Computed values

Formula & Space group & Case & Functional & Remark & Result & measured \\
\hline
As3PTe6 & No. 6 & - & HSE06+D3(BJ) & doubtful: the cells may differ in a second way, such as a distortion that only some of them made, so their differences needn't come from the stated change & volume per atom 25.6 Å³/atom & - \\
ordered Ga0.25Al0.75N & No. 166 & -3% equibiaxial strain in (0001) & HSE06 & - & calculated bandgap 4.71 eV & Ga0.25Al0.75N (alloy, wurtzite, P63mc): band gap 5.25 eV (film, 300 K, deep-UV photoluminescence) \\
ordered AgBr0.2I0.8 & No. 139 & +1% equibiaxial strain in (110) & PBEsol & - & ε_∞ (isotropic average) 7.833; long-wavelength index of refraction (isotropic average) 2.799 & - \\
InGa2Al3Se3S3 & No. 157 & - & rVV10 & - & volume per atom 24.7 Å³/atom & - \\
Ba2Tl2O5 & No. 46 & +2.4% equibiaxial strain in (001), other strain components zero & r2SCAN+SOC & - & calculated bandgap 0.00 eV & - \\
Li3TaSe2Te2 & No. 35 & ε_[010] = +0.75%, uniaxial & r2SCAN & - & ε(0) 4.5 & - \\
CdAlAsTe & No. 160 & - & r2SCAN & - & elastic Debye temperature θ_D 247.0 K & - \\
BaCd2N2 & No. 164 & - & r2SCAN & - & volume per atom 17.9 Å³/atom & - \\
ZnGaPO & Pca21 & - & r2SCAN & - & electron band mass 0.18 m_0 & - \\
CeIrSi3 & No. 107 & - & HSE12s & doubtful & maximum spin magnetic moment on a single atom 0.982 μB & - \\
LuTaN2O & No. 26 & - & PBEsol & - & volume per atom 12.2 Å³/atom & - \\
CdAt3 & No. 5 & - & LDA & - & volume per atom 42.0 Å³/atom & - \\
SnZnSeTe & No. 6 & - & MS1 & - & E_form -0.29 eV per atom & - \\
half-Heusler TiCoSb & - & +0.8% equibiaxial strain in (001) & LDA & - & volume per atom 16.1 Å³/atom & - \\
LaIn2NC2 & No. 164 & - & r2SCAN & - & E_form 0.60 eV per atom & - \\
NaLi2I3Br6 & No. 12 & - & PBEsol & - & electron band mass 0.33 m_0 & - \\
K2Te5 & No. 12 & - & r2SCAN & - & E_form -0.63 eV per atom & - \\
YAuAgAl & F-43m & - & r2SCAN & - & calculated density 8.943 g/cc; mean nearest-neighbour distance 2.938 Å; a 6.786 Å; average nearest-neighbor distance at the 8-coordinate Al site 2.938 Å & - \\
NaPt2S3 & No. 166 & - & PET-OMAD-S+D3(BJ) (machine-learned potential) & - & E_form -0.68 eV per atom & - \\
8H-SiC & - & ε_[1-100] = +3%, uniaxial & r2SCAN & - & ε(0) 10.0 & unstrained SiC (3C and 6H): static permittivity 9.7 \\
BaPb3SbSe2Br & Immm & - & PBEsol & doubtful: the cell and its end members may not have kept one structure & Ba4SbSe2Br–Pb4SbSe2Br mixing energy (I4/mmm endmembers as reference) 17.24 meV/atom & - \\
SrBi2HfO6 & R3 & at 4 GPa & r2SCAN+D3(BJ) & - & calculated bandgap 3.44 eV & - \\
Li2MgCdBiSb & No. 25 & - & r2SCAN & - & volume per atom 25.5 Å³/atom & - \\
PtAu & No. 166 & - & PBEsol & - & density of electronic states g(E) within roughly 0.2 eV on either side of the Fermi level 0.602 states/eV per atom; average electron speed at the Fermi level 6.409 10⁵ m/s; arithmetic mean of the Voigt and Reuss shear moduli 55.67 GPa; isotropic Young's modulus in the Voigt–Reuss–Hill (VRH) scheme 154.6 GPa; c11 339.7 GPa; c12 182.6 GPa & - \\